First-principles data

crystal & symmetry & theory & mean atomic volume [Å³ per atom] & lab value \\
\hline
TaTc2Ga & Fm-3m & PBEsol & 15 & - \\
scheelite-type AgTcO4 & I4_1/a & r²SCAN & 14 & volume = 13.84 Å³/atom (100 K, diffraction) \\
orthorhombic LiMgIn & Pmma & PBEsol & 20 & - \\
tetragonal AgAlGeSe4 & I-4 & r²SCAN+rVV10 & 25 & - \\
orthorhombic SrZnO2 & Pnma & r²SCAN+rVV10 & 14 & volume = 13.90 Å³/atom (diffraction) \\
orthorhombic CuGe2N3 & Cmc2_1 & HSE06 & 11 & - \\
orthorhombic C3SeCl & Pma2 & r²SCAN+D4 & 17 & - \\
rhombohedral Ba9HfSn8O27 & R-3 & r²SCAN & 14 & - \\
triclinic Ti(SCN)2Cl2 & P-1 & r²SCAN+D4 & 20 & - \\
orthorhombic IrPd3Pt4P & Cmcm & PBEsol & 15 & - \\
hexagonal LiSr2AuSb2 & P-6m2 & LDA & 26 & - \\
rhombohedral Li2SrCu2As2 & R-3m & r²SCAN & 18 & - \\
orthorhombic NaLiO & Cmce & r²SCAN+U & 12 & - \\
orthorhombic Sc2NiB2 & Cmmm & r²SCAN & 12 & - \\
hexagonal MgPdSn & P-62m & r²SCAN & 19 & - \\
monoclinic AgAsS2 & Cc & r²SCAN+rVV10 & 21 & AgAsS2 (R-3): volume = 21.44 Å³/atom (diffraction) \\